Simulation summary

formula	symmetry	case	theory	remark	result	observed
Zr2NiAl8	P4/mmm, tetragonal	Co-for-Ni substitution (Co_Ni), on 1 of 4 sublattice sites	LDA	-	density of states within about 0.4 eV of the Fermi level 0.383 states/eV per atom	-
Nb5Se4	I4/m	-	optB86b-vdW	-	density of states within about 0.4 eV of the Fermi level 0.562 states/eV per atom	-
ordered TaW0.5Mo0.5N2	P2/m, monoclinic	-	HSE06	-	density of states within about 0.4 eV of the Fermi level 0.318 states/eV per atom	-
rhombohedral bismuth	R-3m, rhombohedral	Ge substitutional (Ge_Bi), on 1 of 32 sublattice sites	HISS	doubtful	density of states within about 0.4 eV of the Fermi level 0.162 states/eV per atom	-
Fe2PtNiN	P4/mmm	Ru substituting for Fe, 1 in 12	r2SCAN	-	density of states within about 0.4 eV of the Fermi level 0.614 states/eV per atom; spin polarisation near the Fermi level -59.75 %; net spin moment of the cell 38.97 μB; largest spin moment on one atom 2.941 μB	-
WCrMn4	F-43m, cubic	-	PBEsol	-	density of states within about 0.4 eV of the Fermi level 1.350 states/eV per atom	-
MnNi5	Fmmm, orthorhombic	Cr-for-Mn substitution (Cr_Mn) (site 1 of 2), on 1 of 8 sublattice sites	PBEsol	doubtful: it relaxed to a cell whose proportions differ from the given one's by over 8%	density of states within about 0.4 eV of the Fermi level 1.396 states/eV per atom; spin polarisation near the Fermi level -38.53 %; net spin moment of the cell 16.56 μB; largest spin moment on one atom 2.711 μB	-
BaIrGaO6	P312, trigonal	neutral interstitial H (H_i), supercell of 27 atoms	mBEEF	-	density of states within about 0.4 eV of the Fermi level 0.514 states/eV per atom	-
FeNi14Si	P4/mmm, tetragonal	neutral interstitial H (H_i), supercell of 32 atoms	GAM	-	density of states within about 0.4 eV of the Fermi level 1.177 states/eV per atom; spin polarisation near the Fermi level -65.83 %; net spin moment of the cell 20.55 μB; largest spin moment on one atom 3.031 μB	-
NbMoCN	P-6m2	Sb substituting for Mo, 1 in 8	r2SCAN-L	-	density of states within about 0.4 eV of the Fermi level 0.434 states/eV per atom	-
Pd6Cu2Ge	P-62m	neutral Cu-on-Pd antisite (13-fold site), 27-atom cell	PBEsol	-	density of states within about 0.4 eV of the Fermi level 0.567 states/eV per atom	-
IrNiGe2	Pmc21	neutral Ge vacancy (next to 2 Ge, 4 Ir and 2 Ni), 32-atom cell	r2SCAN	-	density of states within about 0.4 eV of the Fermi level 0.365 states/eV per atom	-
NbV2	Fd-3m, cubic	neutral Nb-on-vanadium antisite defect (Nb_V), supercell of 24 atoms	HISS+SOC	-	density of states within about 0.4 eV of the Fermi level 0.849 states/eV per atom	-
RuPt	C2/m	-	BEEF-vdW	-	density of states within about 0.4 eV of the Fermi level 1.030 states/eV per atom	-
SrCa2ZnN	Pmmm	Ba substituting for Sr, 1 in 6	SOGGA	-	density of states within about 0.4 eV of the Fermi level 0.721 states/eV per atom	-
Nb2Mn3Rh	P63/mmc, hexagonal	-	HSE06	-	density of states within about 0.4 eV of the Fermi level 0.594 states/eV per atom	-
Ag5Cu3	P-4m2, tetragonal	neutral Ag monovacancy (V_Ag) (site 2 of 4), supercell of 32 atoms	PBEsol	-	density of states within about 0.4 eV of the Fermi level 0.291 states/eV per atom	-
Y4AsSe3	Pm-3m, cubic	Cl-for-Se substitution (Cl_Se), on 1 of 12 sublattice sites	r2SCAN+SOC	-	density of states within about 0.4 eV of the Fermi level 0.451 states/eV per atom	-
Mn (manganese metal)	I-43m, cubic	-	BEEF-vdW	-	density of states within about 0.4 eV of the Fermi level 1.365 states/eV per atom; spin polarisation near the Fermi level 2.76 %; largest spin moment on one atom 2.195 μB	ordered moment 1.7 μB (for Mn)
Ag3In7Sn2	P3m1, trigonal	-	HSE06	-	density of states within about 0.4 eV of the Fermi level 0.335 states/eV per atom	-
La2Pd4InSi3	P-4m2, tetragonal	-	r2SCAN	-	density of states within about 0.4 eV of the Fermi level 0.531 states/eV per atom	-
Li2WF6	P-31m, trigonal	neutral W-on-Li antisite defect (W_Li), supercell of 27 atoms	SCAN+rVV10	-	density of states within about 0.4 eV of the Fermi level 0.708 states/eV per atom	-
Zr3FeN	Cmcm, orthorhombic	Ga-for-Fe substitution (Ga_Fe), on 1 of 6 sublattice sites	r2SCAN	-	density of states within about 0.4 eV of the Fermi level 0.652 states/eV per atom	-
HfWSi	Pnma	Co substituting for Si, 1 in 8	r2SCAN	-	density of states within about 0.4 eV of the Fermi level 0.438 states/eV per atom	-